{"formula": "Mg2Ni3O8", "sg": "C2/m", "xc": "hybrid DFT (HSE06)", "density [g/cm³]": 4.703, "mean distance to the nearest neighbour [Å]": 1.862, "lattice constant a [Å]": 9.916, "lattice constant b [Å]": 5.566, "lattice constant c [Å]": 4.730, "β of the conventional cell [°]": 107.5}
{"formula": "rhombohedral ordered Sr0.375Ca0.625", "sg": "R-3m, No. 166", "xc": "DFT (PBEsol)", "bulk modulus [GPa]": 15}
{"formula": "BaPdSi3", "sg": "I4mm", "case": "(100) surface, 4.4 Å film", "xc": "MACE-MPA-0 (machine-learned potential)", "surface energy [J/m2]": 0.66}
{"formula": "AlY", "sg": "Pm-3m", "xc": "DFT (LDA)", "density of states within about 0.2 eV of the Fermi level [states/eV per atom]": 0.363, "mean Fermi velocity [10⁵ m/s]": 5.361}
{"formula": "monoclinic MnPdO4", "sg": "C2/m, No. 12", "case": "neutral vacant O site (next to 1 Mn and 2 Pd), 36-atom host supercell", "xc": "PBEsol+DMFT", "remark": "not the ground state", "largest lasting moment of a d shell in the paramagnet [μB]": 3.018, "largest instantaneous moment of a d shell [μB]": 3.228}
{"formula": "tetragonal dinickel boride (Ni2B)", "sg": "I4/mcm, No. 140", "case": "Sc dopant on a Ni site, 1 out of 16", "xc": "DFT (r2SCAN)", "substitution energy [eV]": -0.13}
{"formula": "Mg2Cd2S3Te", "sg": "P3m1", "xc": "DFT (r2SCAN)", "electron effective mass [m_e]": 0.22}
{"formula": "tetragonal MgPd5Zn2", "sg": "I4/mmm, No. 139", "case": "(100) surface plane, 10.2 Å thick film", "xc": "BEEF-vdW", "density of states within about 0.2 eV of the Fermi level [states/eV per atom]": 0.219}
{"formula": "monoclinic PtI2Br", "sg": "C2/c, No. 15", "xc": "DFT (PBEsol)", "volume [Å³/atom]": 30.8}
{"formula": "Ta2AlC MAX phase", "sg": "P63/mmc", "case": "Ca substituting for Ta, 1 in 16", "xc": "hybrid DFT (HSE06)", "density of states within about 0.4 eV of the Fermi level [states/eV per atom]": 0.239}
{"formula": "orthorhombic Nb14WPt", "sg": "Cmmm, No. 65", "xc": "DFT (PBEsol)", "density of states within about 0.4 eV of the Fermi level [states/eV per atom]": 1.004}
{"formula": "orthorhombic HfW2RuO8", "sg": "Cmm2, No. 35", "case": "Cl dopant on an O site (site 1 of 4), 1 out of 16", "xc": "hybrid DFT (HSE06)", "substitution energy [eV]": 3.40}
{"formula": "orthorhombic ordered Ba0.5Sr0.5Au2", "sg": "Immm, No. 71", "xc": "BEEF-vdW", "remark": "doubtful: it includes the strain energy of another functional's geometry", "formation energy [eV/atom]": -0.77}
{"formula": "Cu3Au-type Pt3Sn", "case": "Ag dopant on a Sn site, 1 out of 8", "xc": "DFT (PBEsol)", "density of states within about 0.4 eV of the Fermi level [states/eV per atom]": 0.483}
{"formula": "tetragonal MgLaIrSi2", "sg": "I-4m2, No. 119", "xc": "DFT (r2SCAN)", "formation energy [eV/atom]": -0.79}
{"formula": "hexagonal Ta3Bi2S6", "sg": "P63/mcm, No. 193", "case": "neutral interstitial He atom, 44-atom host supercell", "xc": "hybrid DFT (HSE06)", "density of states within about 0.4 eV of the Fermi level [states/eV per atom]": 0.302}
{"formula": "Ir2CoAl", "case": "(11-20)-cut slab, approximately 8 Å thick", "xc": "BEEF-vdW", "work function [eV]": 4.80}
{"formula": "tetragonal LaScP", "sg": "I4/mmm, No. 139", "case": "(100) surface plane, 4.2 Å thick film", "xc": "DFT (PBEsol)", "work function [eV]": 2.86}
{"formula": "trigonal BaCaPt2Ga2", "sg": "P-3m1, No. 164", "case": "Mg dopant on a Ca site, 1 out of 4", "xc": "hybrid DFT (HSE06)", "substitution energy [eV]": 0.32}
{"formula": "HfNb2Se6", "case": "Ta dopant on a Nb site in a sheet, 1 out of 6", "xc": "r2SCAN+SOC", "remark": "doubtful: it includes the strain energy of another functional's geometry", "substitution energy [eV]": -0.33}
{"formula": "tetragonal VCo2Pt", "sg": "P4/mmm, No. 123", "case": "Cu dopant on a Co site, 1 out of 16", "xc": "SevenNet-l3i5 (machine-learned potential)", "substitution energy [eV]": 0.49}
{"formula": "rhombohedral RbLaSe2", "sg": "R-3m, No. 166", "xc": "DFT (r2SCAN)", "lattice constant a [Å]": 4.466, "lattice constant c [Å]": 23.83, "experiment": "a = 4.431, c = 23.71 Å (153 K, X-ray diffraction)"}
{"formula": "Ge5SSe3Te", "sg": "R3m", "case": "Sn substituting for Ge (next to 3 S), 1 in 20", "xc": "DFT (r2SCAN)", "calculated widest gap near the Fermi level [eV]": 0.378, "calculated gap between filled and empty levels [eV]": 0.378}
{"formula": "triclinic RhCo2NiAg2", "sg": "P1, No. 1", "xc": "DFT (PBEsol)", "volume [Å³/atom]": 13.2}